HSEsol gives K2S (No. 225) a volume of 32.8 Å³ per atom. Experiment gives K2S (Fm-3m) a volume of 33.65 Å³/atom (diffraction).
r2SCAN gives wurtzite-stannite MgCu2SiS4 a magnetic moment of 0.00 μB per atom.
r²SCAN+rVV10 gives Rb2ZnSiS4 (C2) a formation energy of -1.22 eV per atom.
r2SCAN gives Pd2CaBa2Tl2O8 (No. 139) a volume of 15.7 Å³ per atom.
HSE06 predicts that TlP (P21/c) has a calculated band gap of 0.00 eV.
PBE gives Fe3La5O12 (No. 1) a magnetic moment of 0.25 μB per atom.
r²SCAN+rVV10 gives Mg5BaP4 (No. 11) a magnetic moment of 0.00 μB per atom.
r²SCAN+U predicts that MoBAs2O9 (No. 103) has a volume of 12.3 Å³ per atom.
r²SCAN+U gives V2SiO5 (No. 70) a largest altermagnetic splitting of 0.16 eV, a mean altermagnetic splitting of 0.044 eV and a lead of the best altermagnetic order over the best other of 0.8 meV per magnetic atom.
PBE+U predicts that VO (No. 225) has a calculated band gap of 1.90 eV.
r²SCAN+U with independent particles and r²SCAN+U's gap predicts that VMnLiO4 (No. 63) (gap: own, wavelength: 589, thickness: 500) has an electronic permittivity by independent particles of 4.91.
HSE06 gives Sr4SiI4 (P21/m) a calculated band gap of 0.98 eV.
PBE gives VPt8 (I4/mmm) a density of 19.43 g/cm³, an energy above competing phases of -69 meV/atom, a cohesive energy of 5.80 eV/atom and a states at Fermi level of 1.09 per eV per atom.
HSE06 gives B2SeS (No. 10) a calculated band gap of 2.63 eV.
r²SCAN+rVV10 predicts that CsHoS2 (I4/mcm) (remark: 4f moments left out) has a magnetic moment of 0.00 μB per atom.
HSE06 predicts that Rb2Ge3O7 (No. 148) has a calculated band gap of 4.57 eV.
r2SCAN gives Ga2NiZnS4 (No. 82) a density of 4.40 g/cm³, an energy above competing phases of 119 meV/atom and a cohesive energy of 3.63 eV/atom.
r²SCAN+rVV10 gives Cs2NaTlF6 (Fm-3m) a magnetic moment of 0.00 μB per atom.
r2SCAN predicts that PbIr4La (No. 216) has a density of 16.49 g/cm³, an energy above competing phases of 122 meV/atom, a cohesive energy of 6.14 eV/atom and a states at Fermi level of 1.21 per eV per atom.
a test of r²SCAN's magnetic order (no splitting calculated) gives β-MnO2 a mean altermagnetic splitting in HSE06 of 0.000 eV.
r2SCAN gives Co5Zr (No. 191) a largest atomic moment of 1.84 μB, a magnetisation of 1.12 T, a size of the spin polarisation at Fermi level of 58 % and a lead of parallel spins over the best other order of 119 meV per magnetic atom.
HSE06 predicts that (PH3I2)(PI2Cl) (P1) has a calculated least direct gap of 2.66 eV.
r2SCAN predicts that LuMgRh4Sn2 (R-3m) has a density of 10.68 g/cm³, an energy above competing phases of 16 meV/atom, a cohesive energy of 5.04 eV/atom and a states at Fermi level of 0.54 per eV per atom.
r2SCAN predicts that scheelite-type RbIO4 has a magnetic moment of 0.00 μB per atom.
r2SCAN gives CeNi4Hg (F-43m) (remark: the magnetic order is undecided) a largest atomic moment of 0.10 μB, a magnetisation of 0.02 T, a size of the spin polarisation at Fermi level of 12 % and a lead of parallel spins over the best other order of 0.0 meV per magnetic atom.
r²SCAN+rVV10 gives NbAgO3 (No. 221) a density of 6.70 g/cm³, an energy above competing phases of 33 meV/atom and a cohesive energy of 5.79 eV/atom. In experiments on NbAgO3 (perovskite type), the density is 6.782 g/cm³ (X-ray cell volume).
PBE gives MnCrB2O6 (No. 2) a largest atomic moment of 3.29 μB, a magnetisation of 0.00 T and a lead of parallel spins over the best other order of -26 meV per magnetic atom.
HSE06 gives ULa2N2 (No. 164) a density of 8.41 g/cm³.
HSE06 gives ZnPbCs2F6 (No. 225) a calculated least direct gap of 6.48 eV.
HSE06 gives Ba2HoCu3O6 (P4/mmm) a formation energy of -2.00 eV per atom.
r2SCAN gives Al3Rh2Y (No. 191) a volume of 17.1 Å³ per atom.
r²SCAN+U+rVV10 predicts that double perovskite MoMnSr2O6 (No. 14) has a largest atomic moment of 4.13 μB, a magnetisation of 0.00 T and a lead of parallel spins over the best other order of -15 meV per magnetic atom. In experiments on it, the ordered moment is 4.17 μB (for Mn, 1.8 K, neutron powder diffraction).